Simulation summary

Formula	Symmetry	Case	Functional	Remark	Result	experiment
4H-SiC	P63mc	started as P63mc (form 1)	r²SCAN	-	mean atomic volume 10.3 Å³ per atom	SiC (24-layer polytype, R3m): volume 10.37 Å³/atom (diffraction)
LiNi2Al	P4/mmm	-	PBEsol	-	C13 91.88 GPa; C33 130.2 GPa; C44 89.87 GPa; Poisson's ratio from the Hill-averaged bulk and shear moduli 0.303	-
Cd₂SnS₃	Immm, orthorhombic	-	r²SCAN	-	mean atomic volume 21.7 Å³ per atom	-
CsTl₂TaSe₄	I4̄2m, tetragonal	-	PBEsol	-	orientationally averaged effective hole mass (harmonic average) 0.584 m₀; VRH shear modulus G 6.27 GPa; Hill Young's modulus EH 16.96 GPa; C11 53.14 GPa; C12 9.04 GPa	-
PdO₂F₅	P1, triclinic	-1.2% [001] uniaxial strain	rev-vdW-DF2	-	D(E) averaged from about 0.2 eV below to about 0.2 eV above EF 0.691 states/eV per atom; strain energy per atom 0.095 meV atom⁻¹; uniaxial stress σ (positive in tension) -0.303 GPa	-
VCu₆In	P4/mmm, tetragonal	-	optB88-vdW	not the ground state; doubtful: it includes the strain energy of another functional's geometry	heat of formation 0.14 eV/atom	-
AlCu₇	P2/m, monoclinic	-	PBEsol	-	Al-site bond length averaged over the 12 nearest neighbours 2.562 angstrom	-
NiAs-type AlP	P6₃/mmc, hexagonal	(112̄0) in-plane biaxial strain of -2.25%	LDA	-	D(E) averaged from about 0.2 eV below to about 0.2 eV above EF 0.141 states/eV per atom	-
U₂O₂Cl₅	Cmmm, orthorhombic	-	MACE-MPA-0 (machine-learned potential)	-	heat of formation -2.38 eV/atom	U2O2Cl5 (phase not stated): formation enthalpy -2197.4 kJ/mol (single crystal, 298 K)
Ru₆CoCu	Pm3̄, cubic	at the lattice parameters of Ru₆CoAg	r²SCAN	-	D(E) averaged from about 0.2 eV below to about 0.2 eV above EF 1.310 states/eV per atom; spin polarization near EF 6.53 %; maximum atom-resolved spin moment 2.004 Bohr magnetons	-
In4GaAlP6	Cm	-	PBEsol+D3	-	calculated minimum direct band gap 0.917 eV	-
Ni7Zn3	C2/m	no spin	MS1	-	D(E) averaged from about 0.4 eV below to about 0.4 eV above EF 0.959 states/eV per atom	-
CrSi2-type TaGe₂	-	-	HISS	-	C33 471.0 GPa; C44 124.3 GPa; Poisson's ratio from the Hill-averaged bulk and shear moduli 0.206; longitudinal sound velocity vl (polycrystalline) 5.555 km/s; polycrystalline shear wave velocity 3.380 km/s; elastic Debye temperature θD 443.6 K	-
D022 VAl₃	I4/mmm, tetragonal	-	PBEsol	-	mean atomic volume 14.4 Å³ per atom	-
Si₂CN₄	Aea2, orthorhombic	-0.5% [010] uniaxial strain	GFN1-xTB (tight binding)	-	mean atomic volume 14.3 Å³ per atom	-
InAl3BP5	Cm	-	r²SCAN	-	orientationally averaged effective hole mass (harmonic average) 0.340 m₀	-
FeCoO₄	Imm2, orthorhombic	-	r²SCAN	doubtful	heat of formation -1.25 eV/atom	-
MoPtGe	Pnma, orthorhombic	-	PBEsol	-	B0 233 GPa	-
Pb₄SnSe₂Te₃	Imm2, orthorhombic	(010) in-plane biaxial strain of +4.5%	HSE06	-	longest center-to-vertex distance in the Sn coordination polyhedron 3.383 angstrom; perpendicular strain ε⊥ along the (010) normal -0.739 %	-
Hg₇Se₅Te₂	R3m, rhombohedral	-	PBEsol	-	mean atomic volume 30.6 Å³ per atom	-
Ni₅CuSb₂	R3m, rhombohedral	R3m ordering, 75% unlike pairs	r²SCAN	-	D(E) averaged from about 0.4 eV below to about 0.4 eV above EF 0.647 states/eV per atom; total energy minus that of the R3̄m configuration in which 100% of pairs are unlike 64.23 meV atom⁻¹	-
Hg₆S₂SeTe₃	C2/m, monoclinic	-	revTPSS	-	calculated band gap 0.00 eV	-
PbSb2O6	P-31m	-4.5% biaxial strain in the (0001) plane, other dimensions held	MACE-MPA-0 (machine-learned potential)	-	strain energy per atom 61.66 meV atom⁻¹; average in-plane stress (tensile positive) -15.84 GPa	-
Ti₄NbC₃N₂	R3̄m, rhombohedral	-	SevenNet-0 (machine-learned potential)	without LO-TO splitting	highest Γ-point phonon frequency 619 cm-1	-
COS	R3m, rhombohedral	-	vdW-DF3-opt1	-	VRH shear modulus G 4.83 GPa; Hill Young's modulus EH 12.27 GPa; C11 13.80 GPa; C12 6.26 GPa; C13 1.12 GPa	-
Ta₃RhFe₂Al₃	P6̄2m, hexagonal	-	optPBE-vdW	-	mean atomic volume 14.9 Å³ per atom	-
ZrVF6	I4/mmm	-	PBEsol	-	maximum atom-resolved spin moment 2.535 Bohr magnetons	-
TaV₂C₂	Cmc2₁, orthorhombic	-	SevenNet-l3i5 (machine-learned potential)	-	B0 275 GPa	-
TiNbPd₄	C2/m, monoclinic	at the lattice parameters of TiVPd₄	r²SCAN	-	B0 242 GPa	-
Li2AlGaSe4	I-4	-	PBEsol	-	mean atomic volume 23.0 Å³ per atom	-
TiPtSe₂Te₂	P3m1, trigonal	-3% [11̄00] uniaxial strain	rev-vdW-DF2	-	D(E) averaged from about 0.2 eV below to about 0.2 eV above EF 0.396 states/eV per atom; strain energy per atom 5.531 meV atom⁻¹; uniaxial stress σ (positive in tension) -2.431 GPa	-
MgIn₂Se₂S₂	C2, monoclinic	-	PBEsol	-	electron effective mass m* 0.16 m₀	-